Simulation summary

We ran PET-OMAD-S (machine-learned potential) on cubic SrBi₃ intermetallic (space group Pm3̄m) (remark: without LO-TO splitting) and found that its ω_max(Γ) is 117 cm⁻¹. When half-Heusler magnesium silver antimonide is calculated with PBEsol (remark: without LO-TO splitting), the ω_max(Γ) is 180 cm⁻¹. When wurtzite boron nitride is calculated with PBEsol (remark: without LO-TO splitting), the ω_max(Γ) is 1116 cm⁻¹. When BN (hexagonal, AA' stacking, P63/mmc) is measured, the highest zone-centre phonon is 1366 cm⁻¹ (Raman spectroscopy). We ran PET-MAD-S 1.6 (machine-learned potential) on trigonal Ti₂CuAl intermetallic (space group P3m1) (remark: without LO-TO splitting) and found that its ω_max(Γ) is 301 cm⁻¹.